formula; space group; case; theory; remark; result; expt.
rock-salt magnesia; -; -; revPBE+D3; -; "longitudinal acoustic velocity (vL) 9.66 km s⁻¹; transverse sound velocity vt 6.08 km s⁻¹; ΘD 949 K"; longitudinal speed of sound = 9.709 km/s (rock salt, 293 K, Hill average of single-crystal constants, resonance), transverse speed of sound = 5.963 km/s (polycrystal, 308 K, ultrasonic interferometry), Debye temperature = 936 K (298 K, from elastic constants)
Na2Ti2Sb2O; I4/mmm; -; rVV10; -; spin moment per Ti atom 0.30 Bohr magnetons; -
B1 calcium selenide; -; -; B3LYP; -; "c33 100 GPa; c44 29.6 GPa; c66 29.6 GPa"; -
trigonal cesium antimony chloride; P321; -; MS2; -; E_f -1.54 eV/atom; -
Pb7O4(BO3)Br3; C2/c; -; GGA-PBE; it relaxed far from the starting structure; average volume per atom 23.2 A^3/atom; volume = 21.17 Å³/atom (293 K, diffraction)
LaSbS2Br2; P21/c; -; optB86b-vdW; -; computed bandgap 2.05 eV; -
sodium telluride; Fm-3m; -; HSE; -; computed minimum direct band gap 2.84 eV; -
chromium trifluoride; R-3c; -; r²SCAN; -; E_f -3.11 eV/atom; formation enthalpy = -1110 kJ/mol, or -2.876 eV/atom (298 K)
Y2Fe14B; P42/mnm; -; r²SCAN0; -; "a 8.866 Å; lattice constant c 12.240 Å"; a = 8.761, c = 12.032 Å (300 K)
Gd4GaSbS9; Aea2; -; vdW-DF2; -; "a 14.005 Å; lattice constant b 14.445 Å; lattice constant c 14.632 Å"; a = 13.573, b = 13.896, c = 14.098 Å (293 K, diffraction, on the paper's own axes)
CuSO4·5H2O; P-1; -; SCAN; -; computed minimum direct band gap 1.98 eV; -
ceria (cerium dioxide); Fm-3m; -; HSE; -; static relative permittivity 27.8; static permittivity = 26 (bulk)
spinel CoCr2O4; Fd-3m; -; vdW-DF2; -; a 8.522 Å; a = 8.34 Å (H1_1 (spinel type), diffraction)
NaIn(TeO3)2; Pbca; -; revPBE; -; "a 8.599 Å; lattice constant b 14.034 Å; lattice constant c 10.919 Å"; a = 8.265, b = 13.568, c = 10.673 Å (298 K, diffraction, on the paper's own axes)
Co3S4; Fd-3m; -; PBE+U; -; a 9.599 Å; a = 9.457 Å (linnaeite, spinel)
antifluorite sodium sulphide; Fm-3m; -; r²SCAN; -; E_f -1.27 eV/atom; formation enthalpy = -365 kJ/mol (298 K, thermochemical tables)
monoclinic hafnia; -; with r2SCAN cell and atomic positions; HSE; -; computed bandgap 5.68 eV; band gap = 6.0 eV (monoclinic, approximate)
Bi6Cu3S10I; Pnma; -; optB86b-vdW; -; average volume per atom 23.8 A^3/atom; volume = 23.98 Å³/atom (296 K, diffraction)
tausonite (STO); -; -; r²SCAN+rVV10; -; computed minimum direct band gap 2.63 eV; smallest direct gap = 3.75 eV (cubic perovskite, Γ-Γ)
LaIr2; Fd-3m; -; rVV10; -; average volume per atom 20.0 A^3/atom; volume = 18.92 Å³/atom (diffraction)
epsilon-iron monosilicide; P213; -; optB86b-vdW; -; bulk modulus K 222 GPa; bulk modulus = 160 GPa (B20, powder, neutron diffraction)
D019 Mg0.75Cd0.25; -; -; r²SCAN+D3; -; E_f -0.08 eV/atom; formation enthalpy = -22.6 kJ/mol for Mg3Cd, or -0.0586 eV/atom (298 K)
orthorhombic potassium chlorate(VII); -; -; r²SCANh; -; static relative permittivity 5.7; static permittivity = 5.9 (orthorhombic)
Li2In2GeS6; Cc; -; r²SCAN; -; energy required to separate the solid into free neutral atoms 3.62 eV/atom; -